Simulation summary

Formula  Space group  Case  Functional  Remark  Result  measured
hexagonal La₂O₃  No. 164  ε_biax = +3% in the (0001) plane  PBEsol  -  E(ε) − E(0) 18.80 meV atom⁻¹; avg. in-plane stress (+ = tension) 6.141 GPa  -
SiGe  R-3m  -  GFN1-xTB (tight binding)  -  G_VRH 38.38 GPa; modulus of elasticity (Hill average) 98.66 GPa; C11 133.3 GPa; C12 50.40 GPa; C13 45.46 GPa; C33 139.5 GPa  -
potassium scandium hafnium oxide (KScHf₂O₆)  No. 38  -  r²SCAN+D3(BJ)  -  harmonic mean of the directional hole effective masses 1.815 mₑ  -
Pb3CdTe4  I4/mmm  -  PET-OMat-S (machine-learned potential)  -  cell volume per atom 33.9 Å³/atom  -
indium arsenide (InAs)  No. 123  -  PBEsol+D3(BJ)  doubtful  DOS near EF (about ±0.2 eV) 0.421 states/eV per atom; average Fermi velocity 12.40 10⁵ m/s  -
L12 ZnPt₃  -  +1% [001] uniaxial strain  PBEsol  doubtful  average Fermi velocity 4.068 10⁵ m/s  -
ordered In₀.₅Ga₀.₅S  No. 186  same cell size and shape as InGaSe₂  HSE06@PBE  -  computed Eg 1.16 eV  -
rock-salt TiN  -  -  PBE  -  C44 161.8 GPa; ν_VRH 0.229; vL (polycrystal) 9.927 km s⁻¹; speed of sound (shear waves, polycrystal) 5.883 km s⁻¹; Debye temperature (elastic) 912.6 K  C44 170 GPa (cubic), Poisson's ratio 0.222 (ceramic, hot isostatically pressed at 180 MPa, about 99.3% dense, vibrating discs), longitudinal speed of sound 9.4 km/s (Brillouin scattering), transverse speed of sound 5.72 km/s (Brillouin scattering), Debye temperature 636 K (rock-salt (B1))
lithium zinc chromium fluoride (Li₂ZnCrF₇)  No. 46  -  r2SCAN  -  magnetic moment per atom 0.27 μB/atom  -
MgZnO2  P4/mmm  +3% uniaxial strain along [110]  HSE06@PBE  -  computed minimum direct band gap 4.364 eV  MgZnO2 (alloy, P63mc): band gap 4.5 eV (film)
ScVC2  R-3m  -  LDA  -  formation energy from the elements -0.53 eV/atom  -
TiSnSrBaO₆  No. 47  +1% [001] uniaxial strain  PBEsol  -  cell parameter a 4.020 Å; unit-cell edge length b 5.655 Å; length of lattice vector c 5.748 Å; density ρ 6.195 g/cm³; average nearest-neighbor distance 2.149 Å; shortest Sr–neighbor distance in the first coordination shell 2.822 Å  -
rubidium potassium sulfide (RbKS₃)  No. 36  -  PBEsol  -  computed minimum direct band gap 1.393 eV  -
ordered Cd₀.₄Zn₀.₆S₀.₈Te₀.₂  No. 160  -  PET-OMat-S (machine-learned potential)  -  cell volume per atom 24.2 Å³/atom  -
iridium platinum nickel silicide (Ir₂PtNiSi₄)  No. 6  -  rSCAN  -  DOS near EF (about ±0.2 eV) 0.218 states/eV per atom  -
Li2Pt7Pd7  Cm  -0.8% biaxial strain in the (010) plane  PBE  -  DOS near EF (about ±0.4 eV) 1.071 states/eV per atom; E(ε) − E(0) 2.091 meV atom⁻¹; avg. in-plane stress (+ = tension) -2.460 GPa  -
cubic TlCsCl₃  No. 225  -  PBEsol+D3  -  harmonic mean of the directional hole effective masses 0.488 mₑ  -
MoTaS₂Se₂  No. 156  -  vdW-DF-cx  -  DOS near EF (about ±0.2 eV) 0.442 states/eV per atom  -
strontium hafnium niobium oxide (Sr₂HfNbO₆)  No. 123  -  PBE  doubtful: it includes the strain energy of another functional's geometry  formation energy from the elements -3.08 eV/atom  -
ordered WS₁.₅Se₀.₅  No. 187  P-6m2-type order, 20% pairs of dissimilar atoms  PBE0@PBE  -  computed Eg 1.62 eV  -
strontium ruthenium niobium oxide (Sr₂RuNbO₆)  No. 123  under an applied pressure of 3 GPa  r2SCAN  doubtful  magnetic moment per atom 0.10 μB/atom  -
ordered Mg₀.₂₅Cd₀.₅Zn₀.₂₅Se  No. 6  -  HSE06@PBE  -  computed minimum direct band gap 1.812 eV  -
rhombohedral GeSe  -  -  r2SCAN  -  computed minimum direct band gap 0.662 eV  GeSe (Pnma): smallest direct gap 1.15 eV (single crystal, room-temperature absorption)
lanthanum ruthenium gallium oxide (La₂RuGaO₆)  No. 123  under an applied pressure of 3 GPa  PET-OMat-S (machine-learned potential)  -  cell volume per atom 12.1 Å³/atom  -